Calculated properties

Task: estimate the r²SCAN result for O3PdZn2 (P4_2/mmc).
Answer: volume per atom 12.1 Å^3/atom

Q: What does r²SCAN give for GaPt (P6_3/mmc)?
A: The volume per atom is 16.9 Å^3/atom.

Task: estimate the r2SCAN's bands fitted to HSE06's (with spin-orbit coupling) result for Li3NbS4 (P-43m) (temperature: 600, bands: hse06, doping: 21).
Answer: band gap Eg used in the calculation (HSE06 including spin–orbit interaction, overlap counted as negative) 3.76 eV

Task: estimate the r²SCAN result for AuBa6InN2 (P-6m2).
Answer: volume per atom 34.4 Å^3/atom

Task: estimate the r²SCAN result for P2Pd3S8 (P-3m1).
Answer: effective mass of electrons 1.03 m₀

Task: estimate the r2SCAN, for the best-conducting or the mean polarisation result for Ba8Pt3 (R-3).
Answer: energy of the lowest-lying plasmon mode for the most conducting or the mean polarization 7.61 eV

Q: What does r2SCAN+rVV10 give for MgNa2S4Ti (I-4)?
A: The volume per atom is 24.6 Å^3/atom.

Task: estimate the r²SCAN result for AlGe2Nb12Sb (Fm-3).
Answer: logarithmic average phonon frequency ω_log in r2SCAN 15.5 meV, clean-limit London penetration depth (r2SCAN) 97 nm, clean-limit coherence length (r2SCAN) 4 nm, superconducting gap variation over the Fermi surface (r2SCAN) 26 % and λ⟨ω²⟩ (r2SCAN) 534 meV²

Q: What does linear response in PBEsol give for Al3La (Pm-3m)?
A: The electron-phonon coupling constant λ is 0.44.

Task: estimate the PBEsol result for C4HfNb4Sn (R3m).
Answer: enthalpy of formation -0.69 eV/atom

Task: estimate the PBE result for Al2P2Sr (R-3m).
Answer: magnetization M 0.00 μ_B/atom

Q: What does r2SCAN+rVV10 with independent particles and r2SCAN+rVV10's gap give for 1T-Se2Sn?
A: The independent-particle electronic dielectric constant is 10.22 and the variation of the optical absorption onset with polarisation is 0.04 eV.
Measurements on it find an electronic permittivity of 9.4 (along c).

Q: What does PBEsol, quasi-harmonic to first order give for L12 HfAl3 (Pm-3m)?
A: The average linear thermal expansion coefficient from 300 to 1000 K calculated with PBEsol is 12.6 ppm/°C, the mean linear thermal expansivity at room temperature calculated with the PBEsol functional is 11.7 ppm/°C and the mode-averaged Grüneisen parameter at room temperature calculated with the PBEsol functional is 1.67.

Q: What does r²SCAN give for NaCoZnH6 (P3m1)?
A: The magnetization M is 0.00 μ_B/atom.

Task: estimate the r2SCAN with the coupling to phonons result for InS2Ta (P-6m2).
Answer: electronic heat capacity coefficient γel (r2SCAN functional) 5.04 mJ/(mol K²)

Task: estimate the r²SCAN result for NaOSbSr2 (P4/mmm).
Answer: calculated smallest direct band-gap energy Eg,dir 0.80 eV

Task: estimate the r2SCAN+rVV10 result for As4OS4 (C2/c).
Answer: magnetization M 0.00 μ_B/atom

Task: estimate the r²SCAN result for MgPtY2 (Fm-3m).
Answer: enthalpy of formation -0.63 eV/atom

Q: What does r²SCAN give for CaO6P2 (P1)?
A: The magnetization M is 0.00 μ_B/atom.

Task: estimate the HSE06 result for IScTe (Pmmn).
Answer: calculated smallest direct band-gap energy Eg,dir 1.35 eV

Task: estimate the r²SCAN result for Po6SrTe2 (P4/nmm).
Answer: transparency bandwidth above the lowest plasmon energy 0.00 eV, spectral width of the hyperbolic region 0.63 eV, CIELAB chroma C*ab 5, lightness L* 95, red–green coordinate a* 1 and b* color value (+ yellow, − blue) -4

Task: estimate the r²SCAN result for AgBaP (P6_3/mmc).
Answer: electronic contribution to the dielectric constant from r2SCAN 10.77

Task: estimate the r²SCAN result for NaCa2N (P63/mmc).
Answer: phonon-limited resistivity along the most conductive direction at room temperature 5.18 μΩ cm, ratio of the resistivity along the least conductive direction to that along the most conductive 33.15, Ziman resistivity ρe-ph at T = 77 K (r²SCAN) 1.09 μΩ cm, r2SCAN relative temperature coefficient of the electron-phonon resistivity, d(ln ρ)/dT, at room temperature 0.38 % per K, Drude relaxation time at room temperature (r2SCAN) 46.8 fs and r2SCAN plasma frequency 3.70 eV

Q: What does HSE06 give for AuCsSe (Cmcm)?
A: The calculated smallest direct band-gap energy Eg,dir is 2.88 eV.